## tialite (Al2TiO5), -2.4% strain applied along the [010] axis
r2SCAN meta-GGA results
static dielectric constant ε_0: 13.7

## Ge2MnSe4 (space group R-3m, #166)
r2SCAN+rVV10 results
remark: without LO-TO splitting
highest phonon wavenumber at q = 0 (without LO–TO splitting): 259 cm⁻¹

## ScZnRhO4 (space group Imma, #74), (100) plane strained biaxially by +1.5%, remaining dimensions unchanged
DFT (PBEsol) results
strain energy: 5.707 meV/atom
mean biaxial stress (tension positive): 5.287 GPa

## A15 V3Sb
DFT (PBEsol) results
atomic volume: 14.4 Å^3/atom
observed: volume = 14.71 Å³/atom (diffraction)

## Pt6Zn2N (space group P4/mmm, #123)
DFT (PBEsol) results
bulk modulus: 224 GPa

## In3Al3P2Sb4 (space group P3m1, #156)
PET-MAD-S 1.6 (machine-learned potential) results
C44: 22.94 GPa
ν_H: 0.292
Vickers hardness H_V from an empirical formula: 3.841 GPa
v_L (polycrystal): 4.309 km/s
speed of sound (shear waves, polycrystal): 2.337 km/s
θ_D from elastic constants: 252.8 K

## BaNiSn3 (space group I4mm, #107), biaxial ε_∥ = -2%, (001) plane
r2SCAN meta-GGA results
a-axis length: 4.733 Å
unit cell dimension c: 11.14 Å
mass per unit volume: 7.346 g/cm3
mean nearest-neighbor separation: 2.747 Å
shortest bond length from Ni to its first coordination sphere: 2.553 Å
maximum distance from Ni to its first-shell neighbors: 2.589 Å
observed: unstrained BaNiSn3 (I4mm): a = 4.82 Å (single crystal, single-crystal X-ray diffraction)

## KN3 (space group R-3m, #166), shear strain of +6.75% between the [1-100] and [11-20] directions
r2SCAN+D3(BJ)-ATM results
static dielectric constant ε_0: 4.1
observed: unstrained KN3 (I4/mcm): static permittivity = 6.9